DFT results

| Compound | Space group | System | Method | Volume per atom [Å^3/atom] | lab value |
|---|---|---|---|---|---|
| TaNbMo2C2 | P3m1 | - | PBEsol | 13 | - |
| GaSi2 | P-3m1 | - | r2SCAN | 16 | - |
| NaAg2 | Fd-3m | - | MACE-MPA-0 (machine-learned potential) | 22 | volume 20.72 Å³/atom (diffraction) |
| HfSnSi2O8 | I-4m2 | - | PBE | 11 | - |
| WTiO4 | Pmn21 | at 2 GPa | PBEsol | 11 | - |
| Pb2AlBiO6 | Fm-3m | at 12 GPa | SevenNet-l3i5 (machine-learned potential) | 12 | - |
| ordered AlP0.2Sb0.8 | R3m | - | PBE | 28 | - |
| Zr5CN4 | R-3m | - | PBEsol | 12 | - |